At the DFT-r2SCAN level, Ge1 La2 Ni8 Si1 (Immm, No. 71) shows a density of 8.184 g/cm³, a mean distance to the nearest neighbour of 2.470 Å, a lattice constant a of 5.193 Å, a lattice constant b of 7.974 Å, a lattice constant c of 8.312 Å and a mean distance from Si to its 8 nearest neighbours of 2.400 Å.

According to DFT-r2SCAN, Ga5 N1 P4 (Imm2, No. 44) has a density of 4.438 g/cm³, a mean distance to the nearest neighbour of 2.203 Å, a lattice constant a of 3.727 Å, a lattice constant b of 18.71 Å, a lattice constant c of 5.221 Å and a mean distance from the Ga site to its first shell of neighbours of 2.238 Å.

According to DFT-r2SCAN, Mg1 Ni2 Ta1 (P4/mmm, No. 123) has a density of 9.050 g/cm³, a mean distance to the nearest neighbour of 2.617 Å, a lattice constant a of 3.085 Å, a lattice constant c of 6.220 Å and a mean distance from the Ni site to its 12 nearest neighbours of 2.781 Å.

At the rVV10 level, Mo4 S1 Se7 (P3m1, No. 156) shows a density of 6.421 g/cm³, a mean distance to the nearest neighbour of 2.565 Å, a lattice constant a of 3.338 Å, a lattice constant c of 25.96 Å and a mean distance from the Mo site to its 6 nearest neighbours of 2.572 Å.

In experiments on LuZn (Pm-3m), a = 3.491 Å (diffraction). At the DFT-r2SCAN level, B2 LuZn (Pm-3m, No. 221) shows a density of 9.635 g/cm³, a mean distance to the nearest neighbour of 2.996 Å, a lattice constant a of 3.460 Å and a mean distance from the Lu site to its 8 nearest neighbours of 2.996 Å.

According to DFT-PBEsol, Gd3 S1 Sc1 (Pm-3m, No. 221) has a density of 6.354 g/cm³, a mean distance to the nearest neighbour of 2.834 Å, a lattice constant a of 5.234 Å and a mean distance from the S site to its 6 nearest neighbours of 2.617 Å.

At the DFT-PBEsol level, C3 W4 (R3m, No. 160) shows a density of 16.52 g/cm³, a mean distance to the nearest neighbour of 2.141 Å, a lattice constant a of 2.982 Å, a lattice constant c of 30.21 Å and a mean distance from the W site to its first shell of neighbours of 2.154 Å.

At the DFT-r2SCAN level, Hg1 Mg3 S4 (P-43m, No. 215) (-2.25% strain applied along the [001] axis) shows a density of 3.580 g/cm³, a mean distance to the nearest neighbour of 2.460 Å, a shortest distance from Mg to its first shell of neighbours of 2.445 Å, a longest distance from Mg to its first shell of neighbours of 2.445 Å and a mean transverse strain of 0.945 %.

At the DFT-r2SCAN level, TiMoAl4 (Amm2) shows a density of 4.560 g/cm³, a mean distance to the nearest neighbour of 2.670 Å, a lattice constant a of 3.917 Å, a lattice constant b of 3.868 Å, a lattice constant c of 12.10 Å and a mean distance from the Mo site to its 12 nearest neighbours of 2.800 Å.

At the DFT-r2SCAN level, Ba3 Ge1 O9 Sn2 (P-3m1, No. 164) shows a density of 7.191 g/cm³, a mean distance to the nearest neighbour of 2.162 Å, a lattice constant a of 5.732 Å, a lattice constant c of 7.027 Å and a mean distance from the Ge site to its 6 nearest neighbours of 1.940 Å.

According to DFT-r2SCAN, Cu2 Mn1 Ni1 (I-4m2, No. 119) has a density of 8.475 g/cm³, a mean distance to the nearest neighbour of 2.548 Å, a lattice constant a of 3.634 Å, a lattice constant c of 7.143 Å and a mean distance from the Mn site to its 12 nearest neighbours of 2.555 Å.

At the DFT-r2SCAN level, Ag2 Hg1 S2 Se1 Sn1 Te1 (Cm, No. 8) shows a density of 6.042 g/cm³, a mean distance to the nearest neighbour of 2.546 Å, a lattice constant a of 8.676 Å, a lattice constant b of 8.319 Å, a lattice constant c of 7.476 Å and a β of the conventional cell of 124.8 °.

At the DFT-r2SCAN level, Cu2 Ni1 Pt1 (P4/mmm, No. 123) shows a density of 12.92 g/cm³, a mean distance to the nearest neighbour of 2.571 Å, a lattice constant a of 3.637 Å, a lattice constant c of 3.702 Å and a mean distance from the Pt site to its 12 nearest neighbours of 2.587 Å.

At the DFT-r2SCAN level, Ti2Al2CN (Imm2) shows a density of 3.999 g/cm³, a mean distance to the nearest neighbour of 2.022 Å, a lattice constant a of 3.978 Å, a lattice constant b of 4.179 Å, a lattice constant c of 8.779 Å and a mean distance from the Al site to its 3 nearest neighbours of 2.007 Å.

At the DFT-PBEsol level, Li1 Sc1 Te2 (P3m1, No. 156) shows a density of 4.634 g/cm³, a mean distance to the nearest neighbour of 2.761 Å, a lattice constant a of 4.146 Å, a lattice constant c of 7.392 Å and a mean distance from the Sc site to its 6 nearest neighbours of 2.914 Å.

According to DFT-r2SCAN, Ba1 Bi2 Hf1 (R-3m, No. 166) has a density of 8.892 g/cm³, a mean distance to the nearest neighbour of 3.151 Å, a lattice constant a of 4.457 Å, a lattice constant c of 23.90 Å and a mean distance from the Bi site to its 3 nearest neighbours of 3.033 Å.

At the DFT-r2SCAN level, Ta2AgAl (I4/mmm) shows a density of 12.19 g/cm³, a mean distance to the nearest neighbour of 2.775 Å, a lattice constant a of 3.925 Å, a lattice constant c of 8.786 Å and a mean distance from the Ag site to its 12 nearest neighbours of 2.889 Å.

At the DFT-r2SCAN level, Zn2Hg3STe4 (Cm) shows a density of 6.942 g/cm³, a mean distance to the nearest neighbour of 2.604 Å, a lattice constant a of 22.98 Å, a lattice constant b of 4.426 Å, a lattice constant c of 6.226 Å and a β of the conventional cell of 105.6 °.

According to DFT-PBEsol, Cr1 Fe5 Pd4 (Cmmm, No. 65) (remark: doubtful) has a density of 9.998 g/cm³, a mean distance to the nearest neighbour of 2.499 Å, a lattice constant a of 3.820 Å, a lattice constant b of 17.22 Å, a lattice constant c of 3.822 Å and a mean distance from Cr to its 8 nearest neighbours of 2.429 Å.

According to DFT-r2SCAN, TaW2Ti (Imm2) has a density of 15.03 g/cm³, a mean distance to the nearest neighbour of 2.719 Å, a lattice constant a of 3.190 Å, a lattice constant b of 4.530 Å, a lattice constant c of 9.120 Å and a mean distance from the Ti site to its 8 nearest neighbours of 2.807 Å.

According to DFT-r2SCAN, MgAl (Pmmm) has a density of 2.258 g/cm³, a mean distance to the nearest neighbour of 2.968 Å, a lattice constant a of 2.968 Å, a lattice constant b of 2.972 Å, a lattice constant c of 4.274 Å and a mean distance from the Al site to its 11 nearest neighbours of 2.987 Å.

According to DFT-r2SCAN, TiWAl (I4mm) has a density of 9.060 g/cm³, a mean distance to the nearest neighbour of 2.711 Å, a lattice constant a of 3.291 Å, a lattice constant c of 8.756 Å and a mean distance from the Ti site to its 14 nearest neighbours of 2.928 Å.

According to DFT-r2SCAN, Hf2MnN (Cmcm) has a density of 11.52 g/cm³, a mean distance to the nearest neighbour of 2.328 Å, a lattice constant a of 3.148 Å, a lattice constant b of 17.22 Å, a lattice constant c of 4.531 Å and a mean distance from the Mn site to its 2 nearest neighbours of 2.640 Å.

At the DFT-r2SCAN level, Al1 As4 Ga1 In2 (R3m, No. 160) shows a density of 5.079 g/cm³, a mean distance to the nearest neighbour of 2.501 Å, a lattice constant a of 4.163 Å, a lattice constant c of 40.90 Å and a mean distance from the As site to its 4 nearest neighbours of 2.553 Å.

At the DFT-PBEsol level, I8 Li1 Rb3 (Cm, No. 8) shows a density of 3.925 g/cm³, a mean distance to the nearest neighbour of 3.057 Å, a lattice constant a of 20.91 Å, a lattice constant b of 6.518 Å, a lattice constant c of 8.467 Å and a β of the conventional cell of 110.4 °.

At the DFT-r2SCAN level, Al3 Ca3 In2 Zn1 (P-62m, No. 189) shows a density of 3.927 g/cm³, a mean distance to the nearest neighbour of 2.895 Å, a lattice constant a of 7.449 Å, a lattice constant c of 4.367 Å and a mean distance from the In site to its 9 nearest neighbours of 3.081 Å.

At the DFT-HSE06 level, Cu1 O3 Ta1 (R-3, No. 148) shows a density of 8.060 g/cm³, a mean distance to the nearest neighbour of 1.963 Å, a lattice constant a of 5.299 Å, a lattice constant c of 14.87 Å and a mean distance from the Ta site to its 3 nearest neighbours of 1.932 Å.

At the DFT-r2SCAN level, C4 Mo1 Sn1 W2 (P3m1, No. 156) shows a density of 9.904 g/cm³, a mean distance to the nearest neighbour of 2.068 Å, a lattice constant a of 3.544 Å, a lattice constant c of 9.714 Å and a mean distance from the Sn site to its 4 nearest neighbours of 2.186 Å.

At the DFT-HSE06 level, KBiIn2I5Cl (P1) shows a density of 4.103 g/cm³, a mean distance to the nearest neighbour of 3.068 Å, a lattice constant a of 8.458 Å, a lattice constant b of 8.694 Å, a lattice constant c of 8.578 Å and a mean distance from the Bi site to its first shell of neighbours of 2.747 Å.

At the r²SCAN+D3(BJ) level, Ga2 O11 Si3 Sn1 (P1, No. 1) shows a density of 3.755 g/cm³, a mean distance to the nearest neighbour of 1.681 Å, a lattice constant a of 5.251 Å, a lattice constant b of 5.289 Å, a lattice constant c of 9.429 Å and a mean distance from the Ga site to its 5 nearest neighbours of 1.922 Å.

According to DFT-r2SCAN, HfTi2Fe6Sn3 (Immm) has a density of 9.655 g/cm³, a mean distance to the nearest neighbour of 2.592 Å, a lattice constant a of 4.277 Å, a lattice constant b of 6.052 Å, a lattice constant c of 12.83 Å and a mean distance from Ti to its 8 nearest neighbours of 2.605 Å.

According to DFT-PBEsol, Ge2 S1 Se1 Te2 (Imm2, No. 44) has a density of 5.998 g/cm³, a mean distance to the nearest neighbour of 2.647 Å, a lattice constant a of 3.325 Å, a lattice constant b of 12.93 Å, a lattice constant c of 6.589 Å and a mean distance from the Ge site to its 7 nearest neighbours of 2.779 Å.